ordered Ga0.5Al0.5As in No. 25 by DFT-PBEsol => formation energy per atom -0.37 eV atom⁻¹
ilmenite-type zinc metatitanate, (0001) in-plane biaxial strain of +3%, no out-of-plane cell relaxation by DFT-PBEsol (remark: doubtful) => harmonic mean of the directional hole effective masses 1.552 m₀
Zn2CuPdSr4 in No. 189 by PET-OMat-S (machine-learned potential) => V/N 34.1 Å3/atom
SRO (SrRuO3) in No. 11 by DFT-PBEsol => harmonic mean of the directional hole effective masses 1.491 m₀, arithmetic mean of the Voigt and Reuss shear moduli 71.63 GPa, aggregate Young's modulus Y (VRH) 183.8 GPa, ν_H 0.283, polycrystalline longitudinal sound velocity 6.090 km s⁻¹ [experiment: SrRuO3 (Pnma): shear modulus = 60.1 GPa (sound velocities), Young's modulus = 161 GPa (sound velocities), Poisson's ratio = 0.343 (polycrystal, 97% dense, ultrasonic pulse-echo), longitudinal speed of sound = 6.31 km/s (at 97% of the theoretical density, at room temperature, by ultrasonic pulse-echo, on a sintered polycrystal)]
Pd7Ta in No. 225 by HSE03 => computed E_gap 0.00 eV
indium(III) oxide (In2O3) in No. 36, (001) plane strained biaxially by +3% by HSEsol => computed minimum direct band gap 2.451 eV [experiment: unstrained In2O3 (cubic bixbyite, Ia-3): optical gap = 3.75 eV]
Nb2FeS6 in No. 8, -0.8% uniaxial deformation along [010] by r²SCAN+rVV10 (remark: doubtful) => harmonic mean of the directional hole effective masses 3.433 m₀
Zr4AsSe5 in No. 12, (001) plane strained biaxially by +2.4% by HSE12 => computed E_gap 0.00 eV